{"compound": "Co4PtRuSi6", "space_group": "I-42m", "method": "PET-OMat-S (machine-learned potential)", "second-order elastic constant C44 [GPa]": 34.31}
{"compound": "Al2TiBi3O9", "space_group": "P4/mmm", "method": "MACE-MPA-0 (machine-learned potential)", "volume [Å³ per atom]": 11}
{"compound": "Zn8CdMgSe10", "space_group": "P3m1", "system": "+1.5% biaxial strain in the (10-10) plane", "method": "r²SCAN", "harmonic average of the effective mass of holes over crystal directions [m_0]": 0.497, "strain energy per atom [meV per atom]": 3.277, "⟨σ_∥⟩ (tension positive) [GPa]": 1.571}
{"compound": "Ga4Te2SeS", "system": "freestanding sheet, -1% uniaxial strain along a shortest lattice vector", "method": "LDA", "CBM depth below vacuum [eV]": 4.0}
{"compound": "BC8 elemental tin", "experiment": "Sn (I41/amd): volume = 27.06 Å³/atom (298 K, diffraction)", "method": "revPBE", "volume [Å³ per atom]": 35}
{"compound": "Nb2CAs MAX phase", "system": "-1.2% biaxial strain in the (0001) plane", "method": "r²SCAN+rVV10", "D(E) averaged from about 0.2 eV below to about 0.2 eV above E_F [states/eV per atom]": 0.353}
{"compound": "Ti2ReMoS8", "space_group": "P3m1", "method": "GGA-PBEsol", "largest atomic spin magnetic moment [μB]": 0.000}
{"compound": "Mo2Ir", "space_group": "Fm-3m", "method": "LDA", "remark": "without LO-TO splitting", "top zone-centre optical mode [cm^-1]": 199}
{"compound": "GeSi11", "space_group": "Pmm2", "system": "+2% uniaxial strain along [010]", "method": "MACE-MPA-0 (machine-learned potential)", "strain energy per atom [meV per atom]": 3.146, "σ_uniaxial (tensile > 0) [GPa]": 2.442}
{"compound": "Cd4TeS3", "space_group": "P-43m", "system": "+2.4% uniaxial strain along [111], other dimensions held", "method": "Stillinger-Weber (force field)", "lowest Γ-point phonon frequency excluding acoustic modes (imaginary reported as negative) [cm^-1]": 101.3}
{"compound": "SiGe", "space_group": "I-4m2", "method": "GGA-PBE", "ΔE_f [eV/atom]": 0.3}
{"compound": "BaSrTi2O6 (BST 50/50)", "space_group": "P4mm", "system": "+1.6% biaxial strain in the (001) plane", "method": "GGA-PBE", "relative change in the (001) interplanar spacing [%]": -1.970}
{"compound": "ScGaO3", "space_group": "R3c", "system": "-2% uniaxial strain along [0001]", "method": "GGA-PBEsol", "electron effective mass [m_0]": 0.50}
{"compound": "GaTlPAs", "space_group": "Pmm2", "system": "+1% uniaxial strain along [001]", "method": "PET-MAD-S 1.6 (machine-learned potential)", "remark": "without LO-TO splitting", "top zone-centre optical mode [cm^-1]": 306}
{"compound": "ZrHfSe4", "space_group": "P-4m2", "method": "GGA-PBE", "lowest Γ-point phonon frequency excluding acoustic modes (imaginary reported as negative) [cm^-1]": -47.21}
{"compound": "NiSi (nickel monosilicide)", "space_group": "Pmmn", "system": "+2.4% biaxial strain in the (100) plane, other dimensions held", "experiment": "NiSi (Pnma): highest zone-centre phonon = 398 cm⁻¹ (film, Raman scattering at room temperature)", "method": "GGA-PBEsol", "remark": "without LO-TO splitting", "top zone-centre optical mode [cm^-1]": 368}
{"compound": "WSe3 (tungsten triselenide)", "space_group": "P4/mbm", "system": "-0.75% biaxial strain in the (001) plane", "method": "HSE06@PBE", "theoretical VBM–CBM gap [eV]": 0.8}
{"compound": "rutile chromium(IV) oxide", "space_group": "P42/mnm", "method": "HSE", "largest atomic spin magnetic moment [μB]": 2.276}
{"compound": "BiSbSeTe2", "system": "freestanding sheet, +3.2% uniaxial strain in its plane, at right angles to a shortest lattice vector", "method": "RPBE+D3", "electron effective mass [m_0]": 0.10}
{"compound": "Ti3MnNaO8", "space_group": "Cm", "method": "r²SCAN", "magnetic moment per atom [μB/atom]": 0.3}
{"compound": "AgBiI4 (silver tetraiodobismuthate)", "space_group": "Imma", "experiment": "AgBiI4 (rudorffite, hexagonal setting, R-3m): band gap = 1.72 eV (powder, UV-vis diffuse reflectance)", "method": "PBE0@PBE", "theoretical VBM–CBM gap [eV]": 2.7}
{"compound": "CrZrN2", "space_group": "P4/mmm", "method": "MACE-MPA-0 (machine-learned potential)", "modulus of rigidity (Hill average) [GPa]": 100.8, "Young's modulus E in the Hill approximation [GPa]": 261.9, "second-order elastic constant C11 [GPa]": 372.1, "second-order elastic constant C12 [GPa]": 170.7, "second-order elastic constant C13 [GPa]": 115.1, "second-order elastic constant C33 [GPa]": 413.3}
{"compound": "LaAu3", "space_group": "Fm-3m", "method": "GGA-PBE", "remark": "without LO-TO splitting", "top zone-centre optical mode [cm^-1]": 118}
{"compound": "AlPt2O4", "space_group": "Fd-3m", "method": "r²SCAN", "remark": "without LO-TO splitting", "top zone-centre optical mode [cm^-1]": 628}